Benchmark for Zn2SiO4-II

Lattice constant c. Calculations give 6.518 Å with PBE, 6.474 Å with HSE06, 6.442 Å with r2SCAN and 6.437 Å with PBEsol. In the lab it is 6.464 Å (diffraction structure refinement).

Lattice constant a. Calculations give 7.013 Å with r2SCAN, 7.039 Å with HSE06, 7.123 Å with PBE and 7.033 Å with PBEsol. In the lab it is 7.007 Å (diffraction structure refinement).